DFT results

compound	symmetry	theory	remark	highest-frequency Γ mode without LO–TO splitting [cm^-1]	lab value
cubic InP	F-43m, No. 216	MACE-MPA-0 (machine-learned potential)	without LO-TO splitting	282	highest zone-centre phonon = 306.9 cm⁻¹ (zinc blende (B3), confocal micro-Raman)